First-principles data

We ran r2SCAN+rVV10 on the (001) surface of Nb5Se2 in I4/mmm and found that its electron work function is 4.14 eV.
We ran Meep, on r2SCAN on monoclinic Ag₂Au₃Ga in C2/c and found that its extinction ratio of the wire-grid polariser at a wavelength of 193 nm is 14.9 dB and its WGP transmittance at 193 nm is 25 %.
When triclinic MnV(P₂O₇)₂ in P1 is calculated with Boltzmann equation in r2SCAN+U (remark: without scattering by spins), the lattice thermal conductivity anisotropy κ_max/κ_min at 300 K (r2SCAN+U, BTE) is 1.90, the κ_lat along the lowest-conductivity axis (T = 300 K, BTE, r²SCAN+U) is 2.18 W/m-K and the average lattice thermal conductivity at 300 K (r2SCAN+U) is 2.97 W/m-K.
When MgFeO4 in Cmcm is calculated with r2SCAN meta-GGA, the maximum magnetic moment on an individual atom is 1.20 Bohr magnetons, the μ0M is 0.00 T and the ferromagnetic stabilization energy relative to the lowest competing magnetic order is -15 meV per magnetic atom.
When Li3TiIn4 in P4/mmm is calculated with linear response in r2SCAN, the electron-phonon coupling constant λ is 0.53.
We ran r2SCAN meta-GGA on 9R perovskite BaSiO₃ and found that its theoretical electronic band gap is 4.32 eV.
When BiInS3 in P21/m is calculated with r2SCAN+rVV10, the net magnetic moment μ is 0.00 μB/atom.
We ran HSE06 hybrid DFT on rhombohedral La₆UO₁₂ in R-3 and found that its formation energy is -3.60 eV per atom.
When dolomite CaMg(CO₃)₂ is calculated with r2SCAN+rVV10, the phonon thermal conductivity κph in the direction where it is highest, from the Boltzmann equation with r2SCAN at 300 K is 7.91 W/m-K.
When LaPO4 in P21/c is calculated with r2SCAN meta-GGA, the K0 is 116 GPa. When LaPO4 (P21/c) is measured, the bulk modulus is 117 GPa (polycrystal).
We ran r2SCAN+rVV10 on tetragonal In₂SeS₂ in I4₁md and found that its shear modulus G is 12 GPa and its modulus of elasticity in tension is 31 GPa.
When spinel ZnIn₂O₄ is calculated with r2SCAN's bands fitted to HSE06's (with spin-orbit coupling), the band gap used in the calculation (HSE06 with spin-orbit coupling) is 2.95 eV.
When orthorhombic BaRhIn₂ in Cmcm is calculated with r2SCAN meta-GGA, the mass density is 7.46 g/cm^3, the energy relative to the most stable decomposition products is -13 meV per atom, the E_coh per atom is 3.65 eV per atom and the DOS(EF) is 0.45 per eV per atom.
When the zincblende GaN (110) surface is calculated with r2SCAN+rVV10, the E_surf is 2.26 J/m^2.
We ran r2SCAN meta-GGA on monoclinic Y₂PtGe in P2₁/m and found that its net magnetic moment μ is 0.00 μB/atom.
When Ho2O2(CN2) in P-3m1 is calculated with BSE on r2SCAN, the C K-edge linear dichroism is 21.40 Mb and the BSE depth of the lowest-energy C K-edge XAS peak below the CBM is 3.1 eV.
When the orthorhombic Nd₂Rh₃Al₉ (310) surface in Cmcm is calculated with r2SCAN meta-GGA, the electron work function is 3.48 eV.
We ran HSE06, on the structure from r2SCAN, of the electrons alone, at long wavelengths on monoclinic NiMnSc₂O₆ in P2₁/c and found that its birefringence δ is 0.071 and its refractive index is 2.313.
We ran r2SCAN+rVV10 on the monoclinic La₄Bi₃Se (121) surface in P2/c and found that its electron work function is 3.28 eV.
We ran Boltzmann equation in r2SCAN+rVV10 on MgBeSn2As4 in I-4 and found that its proportion of κL due to wave-like phonon tunnelling at 300 K (Boltzmann equation, r2SCAN) is 0.27 %, its ratio of largest to smallest principal lattice thermal conductivity at 300 K from the phonon Boltzmann equation at the r²SCAN level is 1.10, its smallest eigenvalue of the κL tensor at 300 K (r2SCAN-BTE) is 14.98 W/m-K, its average phonon linewidth-to-frequency ratio at 300 K from the Boltzmann transport equation with r2SCAN is 0.56 % and its average lattice thermal conductivity at 300 K (r2SCAN+rVV10) is 15.9 W/m-K.
When trigonal HgZrS₂ in P-3m1 is calculated with rev-vdW-DF2, the net magnetic moment μ is 0.00 μB/atom.
When Zn3BeS4 in I-42m (temperature: 300) is calculated with r2SCAN+rVV10, the phonon thermal conductivity κph in the direction where it is highest, from the Boltzmann equation with r2SCAN at 300 K is 19.73 W/m-K, the average lattice thermal conductivity κL at 300 K without isotope scattering (Boltzmann transport equation, r2SCAN) is 20.71 W/m-K, the proportion of heat-carrying phonon scattering due to four-phonon interactions in an r2SCAN BTE calculation at 300 K is 9.4 %, the thermal-conductivity-weighted median phonon mean free path at 300 K from r2SCAN BTE calculations is 266.6 nm, the BTE-calculated LTC along the a axis at 300 K using r2SCAN is 19.32 W/m-K and the phonon thermal conductivity along b at 300 K from r²SCAN Boltzmann transport calculations is 19.32 W/m-K.
We ran DFT (PBEsol) on monoclinic DyNi₂B₂ in C2/c and found that its ρ(300 K) for 8 nm × 8 nm wire is 48.1 μΩ·cm.
We ran DFT (PBEsol) on orthorhombic Co₂Ge in Pnma and found that its theoretical electronic band gap is 0.00 eV. In the lab, Co2Ge (hexagonal, P63/mmc) shows a band gap of 0 eV (metallic, no gap).